Computed values

When rhombohedral TlGeI3 (R3m) (at the lattice parameters of CsGeI3) is calculated with r2SCAN, the calculated band gap is 0.97 eV. We ran GW (G₀W₀@PBE) on tetragonal Ga4NP3 (P-4m2) and found that its calculated band gap is 1.04 eV. When rhombohedral BiSbSTe2 (R3m) (biaxially strained by +2% in the (0001) plane) is calculated with PBE0@PBE, the calculated band gap is 1.14 eV. We ran PBEsol on orthorhombic InI (Cmcm) (external pressure of 6 GPa) and found that its calculated band gap is 0.26 eV. We ran optB88-vdW on MgZnO2 (P-4m2) and found that its calculated band gap is 2.06 eV. When Mg0.5Zn0.5O (alloy) is measured, the band gap is 4.5 eV (film, metastable solid solution). When monoclinic ordered Sc0.5Al0.5N (C2/m) (biaxially strained by +1% in the (001) plane) is calculated with HSE06, the calculated band gap is 1.88 eV. We ran LDA (VWN) on trigonal Te (P3121) (+3% uniaxial strain along [1-100], other dimensions held) (remark: doubtful: the gap is so narrow that the bands may be crossed or inverted) and found that its calculated band gap is 0.02 eV. As measured, unstrained Te (P3221) has a band gap of 0.33 eV. We ran HSE06 on Mg2GeHgO4 (R3m) and found that its calculated band gap is 0.00 eV. We ran GW (G₀W₀@PBE) on rhombohedral AlGa2ScO6 (R3) and found that its calculated band gap is 5.92 eV. When GaAlO3 (R32) is calculated with PBE, the calculated band gap is 3.73 eV. As measured, GaAlO3 (alloy, R-3c) has a band gap of 6.45 eV (film, XPS energy-loss onset). When triclinic ordered Hf0.75Zr0.25O2 (P-1) (P-1-ordered, unlike-pair fraction 46%) is calculated with HSE06@PBE, the calculated band gap is 5.77 eV. We ran WC on M'-TaYO4 (P2/c) (P2/c starting geometry) and found that its calculated band gap is 3.97 eV. Experimentally, it has an optical gap of 5.1 eV (at an unstated temperature, from absorption and luminescence, on a powder). We ran HSE06 on tetragonal TiBa3O5 (I4/mcm) and found that its calculated band gap is 4.04 eV. When tetragonal InSc2YN4 (I4/mmm) (-1.5% uniaxial deformation along [110]) is calculated with PBE, the calculated band gap is 0.64 eV. We ran PBE0@PBE on rhombohedral CdK2Se2O6 (R-3m) and found that its calculated band gap is 6.13 eV. When it is measured, the band gap is 4.77 eV (powder, UV-vis diffuse reflectance). When Mn (Im-3m) is calculated with rev-vdW-DF2, the calculated band gap is 0.00 eV. When Mn (P4132) is measured, the band gap is 0 eV (a metal, no gap). We ran HSE06@PBE on orthorhombic SiO2 (C2221) (biaxially strained by +1% in the (001) plane) and found that its calculated band gap is 7.47 eV. In experiments on unstrained SiO2 (phase not stated), the band gap is 9.0 eV (indirect). We ran HSE06@PBE on trigonal ordered In0.5Ga0.5P (P3m1) (+1% uniaxial deformation along [0001]) and found that its calculated band gap is 1.42 eV. In the lab, unstrained In0.5Ga0.5P (phase not stated) shows a band gap of 1.8 eV. When orthorhombic Ga3Y2N5 (Immm) is calculated with PBEsol, the calculated band gap is 0.33 eV. When CrMoC2 (P4/mmm) is calculated with revPBE, the calculated band gap is 0.00 eV. We ran B3PW91 on cubic BaCl2 (Fm-3m) (+1.5% uniaxial deformation along [001]) and found that its calculated band gap is 7.23 eV. When monoclinic In6Se5S (Cm) is calculated with HSE06@PBE, the calculated band gap is 0.93 eV. When trigonal Zn2MgO3 (P3m1) (external pressure of 4 GPa) is calculated with HSE06@PBE, the calculated band gap is 3.14 eV. Experiment gives Zn2MgO3 (alloy, P63mc) a band gap of 3.99 eV (film, optical transmission). We ran PBE0@PBE on tetragonal MgSn5O6 (P4mm) and found that its calculated band gap is 1.53 eV. We ran PBE on InGa2PSb2 (Imm2) (+1.6% uniaxial strain along [100]) and found that its calculated band gap is 0.00 eV. We ran r2SCAN on BiF3 (Pm-3m) and found that its calculated band gap is 3.51 eV. When rhombohedral Fe4Ti2GeC (R-3m) (at the lattice parameters of Ti2Fe4SnC) is calculated with PBE, the calculated band gap is 0.00 eV. We ran r2SCAN on tetragonal YB4 (P4/mbm) and found that its calculated band gap is 0.00 eV. In experiments on it, the band gap is 0 eV (tetragonal, a metal, no gap). We ran SCAN on tetragonal KHF2 and found that its calculated band gap is 7.57 eV. We ran WC on rhombohedral GaN (R-3m) and found that its calculated band gap is 0.83 eV. When GaN (hexagonal, P63mc) is measured, the band gap is 3.4 eV. When Ba2ZrTiO6 (P4/mmm) is calculated with LAK, the calculated band gap is 2.87 eV. As measured, Ba2ZrTiO6 (alloy, Pm-3m) has a band gap of 3.3 eV (diffuse reflectance). When tetragonal Mg4SSeTe2 (P-42m) (biaxially strained by -0.5% in the (001) plane) is calculated with HSE06@PBE, the calculated band gap is 2.51 eV.